Calculated properties

CsNb<sub>4</sub>O<sub>10</sub> [C2/m, No. 12]; r²SCAN (remark: the magnetic order is undecided); largest site-resolved magnetic moment 0.11 μB; saturation magnetisation μ_0M_s 0.04 T; magnitude of the spin polarization at the Fermi level 49 %; energy of the lowest non-ferromagnetic order relative to the ferromagnetic state 4 meV per magnetic atom
Hf<sub>4</sub>Tl<sub>3</sub>C<sub>2</sub> [P-6m2, No. 187]; r²SCAN; modulus of rigidity 72 GPa; elastic modulus (E) 179 GPa
HgBe<sub>2</sub>Te<sub>3</sub> [Cc, No. 9]; HSE06 with spin-orbit coupling; HSE06 direct–fundamental gap difference including SOC 0.17 eV; decrease in the HSE06 bandgap on including SOC 0.30 eV
Li<sub>3</sub>Ga<sub>3</sub>N<sub>4</sub> [R3m, No. 160]; r²SCAN; incompressibility 136 GPa
K6PdPt(HSO3)2(SO3)2Cl4 [P1], start: r²SCAN; G0W0 from r²SCAN; lowest direct r2SCAN+G0W0 bandgap 5.13 eV; difference between the direct and fundamental band gaps (G0W0 from r2SCAN) 0.02 eV
TaMnCoAl [F-43m], (110) surface, no spin; r²SCAN; work function 4.64 eV
NiIr<sub>7</sub> [Fm-3m, No. 225]; r²SCAN; net spin moment 0.32 Bohr magnetons per atom
B2 LaTl; r²SCAN+rVV10; mass per unit volume 9.24 g/cm3; energy relative to competing phases 6 meV atom⁻¹; cohesive energy 3.84 eV atom⁻¹; total density of states (TDOS) at E<sub>F</sub> 0.72 per eV per atom
(111) CsTaSb<sub>2</sub> surface [I-42d, No. 122]; r²SCAN+rVV10 (remark: may be polar); specific surface energy 0.52 J/m^2
Hg4SnSe6 [C222]; r²SCAN+rVV10; atomic volume 29.1 A^3/atom
double perovskite Ba<sub>2</sub>YSbO<sub>6</sub>; r²SCAN; incompressibility 144 GPa
KSb [P2<sub>1</sub>/c, No. 14]; r²SCAN+rVV10; heat of formation -0.57 eV atom⁻¹; vs lab value: formation enthalpy = -83 kJ/mol (298 K, thermochemical tables)
TlGaSe2 [I4/mcm], elements: metals; r²SCAN; minimum site-exchange energy of two unlike atoms 2.06 eV
Pt<sub>2</sub>AuCrO<sub>6</sub> [C2/m, No. 12]; r²SCAN+U; incompressibility 105 GPa
HfPt<sub>7</sub>Cu [P312, No. 149]; r²SCAN; incompressibility 243 GPa
Si<sub>2</sub>C<sub>2</sub>O<sub>3</sub>F<sub>6</sub> [P321, No. 150]; r²SCAN+rVV10; mass per unit volume 2.17 g/cm3; energy relative to competing phases 512 meV atom⁻¹; cohesive energy 5.12 eV atom⁻¹
CeZr<sub>3</sub>C<sub>2</sub>N<sub>2</sub> [P2<sub>1</sub>/m, No. 11]; GGA-PBEsol; atomic volume 13.2 A^3/atom
CuCd<sub>2</sub>GaS<sub>4</sub> [P2, No. 3], substitutional In on the Cd site (InCd); derived from HSE06, and from a hydrogen-like model (on r²SCAN's band mass), and from the study of a defect (r²SCAN, against HSE06's band edges); formation energy of the ionized donor at the CBM 0.30 eV
RaTe [P6<sub>3</sub>/mmc, No. 194]; r²SCAN+rVV10; atomic volume 47.2 A^3/atom
K<sub>3</sub>NaSn<sub>4</sub>O<sub>6</sub> [R3, No. 146]; r²SCAN+rVV10; atomic volume 19.3 A^3/atom
Zn<sub>3</sub>InAl<sub>5</sub>Se<sub>12</sub> [C2, No. 5]; r²SCAN+rVV10; incompressibility 45 GPa
Y<sub>3</sub>BiO<sub>7</sub> [Cmcm, No. 63]; r²SCAN; net spin moment 0.00 Bohr magnetons per atom
Ba3SrSn2RuO10 [P4/nmm]; r²SCAN; atomic volume 14.4 A^3/atom
BeSnN<sub>2</sub> [Pna2<sub>1</sub>, No. 33]; r²SCAN+rVV10; heat of formation -0.53 eV atom⁻¹